Calculated properties

According to hybrid DFT (HSE06), CsO₆TeV in C2 has a high-frequency dielectric constant of 4.17, a lowest zone-centre optical mode frequency of -18 cm⁻¹, a maximum zone-center phonon frequency with LO-TO splitting of 1017 cm⁻¹, a maximum principal value of the vanadium Born effective charge tensor of 9.50 e and a maximum refractive index n over all polarization directions of 2.11.
According to DFT (r2SCAN), B₃Dy₃Na₂O₁₀ in Cm has a high-frequency dielectric constant of 3.07, a lowest zone-centre optical mode frequency of 15 cm⁻¹ and a maximum zone-center phonon frequency with LO-TO splitting of 1459 cm⁻¹.
At the DFT (r2SCAN) level, NaAsF6 in Fm-3m shows a high-frequency dielectric constant of 1.70, a lowest zone-centre optical mode frequency of 8 cm⁻¹ and a maximum zone-center phonon frequency with LO-TO splitting of 734 cm⁻¹.
At the DFT (r2SCAN) level, InSn2I5 in I4/mcm shows a high-frequency dielectric constant of 7.91.
At the DFT (r2SCAN) level, double perovskite AlO₆Sr₂Ta shows a high-frequency dielectric constant of 4.02, a lowest zone-centre optical mode frequency of 47 cm⁻¹ and a maximum zone-center phonon frequency with LO-TO splitting of 868 cm⁻¹.
At the DFT (r2SCAN) level, F₃₁Hf₆Na₇ in R-3 shows a high-frequency dielectric constant of 2.35, a frequency of the lowest-lying optical mode of -104 cm⁻¹, a maximum zone-center phonon frequency with LO-TO splitting of 613 cm⁻¹, a maximum refractive index n over all polarization directions of 1.53 and a maximum principal value of the hafnium Born effective charge tensor of 5.20 e.
According to hybrid DFT (HSE06), N₃Na in Pmmn has a high-frequency dielectric constant of 2.36, a lowest zone-centre optical mode frequency of 93 cm⁻¹ and a maximum zone-center phonon frequency with LO-TO splitting of 2318 cm⁻¹. Experiment gives N3Na (R-3m) an electronic permittivity of 2.2.
According to DFT (r2SCAN), B₂CsO₆Ta in Pmn2₁ has a high-frequency dielectric constant of 3.21, a lowest zone-centre optical mode frequency of 14 cm⁻¹ and a maximum zone-center phonon frequency with LO-TO splitting of 1533 cm⁻¹.
At the DFT (r2SCAN) level, F₆HfMg in R-3 shows a high-frequency dielectric constant of 1.98, a lowest zone-centre optical mode frequency of 60 cm⁻¹ and a maximum zone-center phonon frequency with LO-TO splitting of 658 cm⁻¹.
At the DFT (r2SCAN) level, rhombohedral AsF₆K in R-3 shows a high-frequency dielectric constant of 1.85, a lowest zone-centre optical mode frequency of 56 cm⁻¹ and a maximum zone-center phonon frequency with LO-TO splitting of 737 cm⁻¹.
At the DFT (r2SCAN) level, Br₂NbS₂ in C2/m shows a high-frequency dielectric constant of 5.46.
At the DFT (r2SCAN) level, BrSY in Pnma shows a high-frequency dielectric constant of 5.01, a lowest zone-centre optical mode frequency of 67 cm⁻¹, a maximum zone-center phonon frequency with LO-TO splitting of 313 cm⁻¹ and an average frequency of the IR-active modes of 154 cm⁻¹.
According to DFT (r2SCAN), Mg2TaN3 in Immm has a high-frequency dielectric constant of 8.46, a lowest zone-centre optical mode frequency of -211 cm⁻¹ and a maximum zone-center phonon frequency with LO-TO splitting of 752 cm⁻¹.
At the DFT (r2SCAN) level, Ba₄OSb₂ in I4mm shows a high-frequency dielectric constant of 7.94.
At the DFT (r2SCAN) level, ordered BaZr₀.₅Ti₀.₅O₃ in Fm-3m shows a high-frequency dielectric constant of 5.13, a lowest zone-centre optical mode frequency of 120 cm⁻¹, a maximum zone-center phonon frequency with LO-TO splitting of 779 cm⁻¹ and an average frequency of the IR-active modes of 122 cm⁻¹.
At the DFT (r2SCAN) level, As₃Ca₄K in P4/mmm shows a high-frequency dielectric constant of 5.82.
According to DFT (r2SCAN), BCaHO₃ in P2₁ has a high-frequency dielectric constant of 2.65, a lowest zone-centre optical mode frequency of 101 cm⁻¹, a maximum zone-center phonon frequency with LO-TO splitting of 3590 cm⁻¹ and an average frequency of the IR-active modes of 227 cm⁻¹.
According to DFT (r2SCAN), CdZn(SCN)4 in I-4 has a high-frequency dielectric constant of 3.18, a lowest zone-centre optical mode frequency of 39 cm⁻¹ and a maximum zone-center phonon frequency with LO-TO splitting of 2225 cm⁻¹.
At the DFT (r2SCAN) level, beta-Li₂O₄S in P2₁/c shows a high-frequency dielectric constant of 2.22.
At the DFT (r2SCAN) level, Bi₂HgO₄ in C2/m shows a high-frequency dielectric constant of 5.34.
According to DFT (r2SCAN), CsK3Se2 in Pn-3m has a high-frequency dielectric constant of 3.18.
At the hybrid DFT (HSE06) level, LiNbO₆W in R3 shows a high-frequency dielectric constant of 4.65, a lowest zone-centre optical mode frequency of 124 cm⁻¹ and a maximum zone-center phonon frequency with LO-TO splitting of 1016 cm⁻¹.
At the hybrid DFT (HSE06) level, perovskite F₃KMg shows a high-frequency dielectric constant of 1.98, a lowest zone-centre optical mode frequency of 149 cm⁻¹ and a maximum zone-center phonon frequency with LO-TO splitting of 545 cm⁻¹. In experiments on F3KMg (Pm-3m), the electronic permittivity is 2.04 (cubic perovskite).
At the DFT (r2SCAN) level, orthorhombic CaO₃Ti shows a high-frequency dielectric constant of 5.64, a lowest zone-centre optical mode frequency of -34 cm⁻¹ and a maximum zone-center phonon frequency with LO-TO splitting of 813 cm⁻¹. Experiment gives it an electronic permittivity of 5.7 (single crystal, infrared reflectivity fit).
At the DFT (r2SCAN) level, Na3AsS4 in Cmc21 shows a high-frequency dielectric constant of 3.35, a lowest zone-centre optical mode frequency of 43 cm⁻¹, a maximum zone-center phonon frequency with LO-TO splitting of 458 cm⁻¹ and an average frequency of the IR-active modes of 91 cm⁻¹.
At the DFT (r2SCAN) level, AgAlI₄ in I4₁/a shows a high-frequency dielectric constant of 4.03.
According to DFT (r2SCAN), ClNbO₂ in Ama2 has a high-frequency dielectric constant of 4.93.
According to DFT (r2SCAN), CuAlCl4 in I-4 has a high-frequency dielectric constant of 2.87, a frequency of the lowest-lying optical mode of 59 cm⁻¹, a maximum zone-center phonon frequency with LO-TO splitting of 510 cm⁻¹ and a vibrational frequency of copper moving in phase with its own copies of 108 cm⁻¹.
According to DFT (r2SCAN), SrPb2F6 in I4/mmm has a high-frequency dielectric constant of 2.82, a lowest zone-centre optical mode frequency of 54 cm⁻¹, a maximum zone-center phonon frequency with LO-TO splitting of 357 cm⁻¹ and an average frequency of the IR-active modes of 111 cm⁻¹.
According to DFT (r2SCAN), Br₆CuRb₂Rh in I4/m has a high-frequency dielectric constant of 9.05.
According to DFT (r2SCAN), AlLuO₆Sr₃ in R-3c has a high-frequency dielectric constant of 3.65, a lowest zone-centre optical mode frequency of 95 cm⁻¹ and a maximum zone-center phonon frequency with LO-TO splitting of 640 cm⁻¹.
At the DFT (r2SCAN) level, CdLaSe₃Tl in R3m shows a high-frequency dielectric constant of 7.00, a lowest zone-centre optical mode frequency of 32 cm⁻¹ and a highest phonon frequency of 215 cm⁻¹.